Simulation summary

Within LAK, Mo1 Pt4 Rh3 (space group I4/mmm) is found to have a formation energy of -0.16 eV/atom.

Within PBEsol, TaCu (space group P21/m) (remark: doubtful: it relaxed to a cell whose proportions differ from the given one's by over 8%; without LO-TO splitting) is found to have a highest zone-center phonon of 254 cm-1.

CsIrS2 (space group P63/mmc) was studied in SCAN, where its volume equals 22.1 Å³/atom.

Within LDA, As1 Mn1 O1 Sc1 (space group P4/nmm) (↑↑↓↓) is found to have a magnetic moment of 0.00 μB/atom.

Within r2SCAN, Ba2Y2O5 (space group C2/m) (on the lattice of Ba2Sc2O5) is found to have a calculated smallest direct gap of 4.128 eV.

Within PBEsol, simple cubic BaBiO3 (at 3 gigapascals) (remark: doubtful: the cells may differ in a second way, such as a distortion that only some of them made, so their differences needn't come from the stated change) is found to have a density of states within about 0.4 eV of the Fermi level of 0.143 states/eV per atom.

As measured, Ge1 Hf1 O4 (I41/a) has a volume of 10.34 Å³/atom (diffraction). Within MACE-MPA-0 (machine-learned potential), Ge1 Hf1 O4 (space group I41/amd) is found to have a volume of 11.9 Å³/atom.

Pb4H6Cl10Si4 (space group P-1) (-1.2% uniaxial strain along [100]) was studied in B3PW91, where its calculated band gap equals 3.33 eV.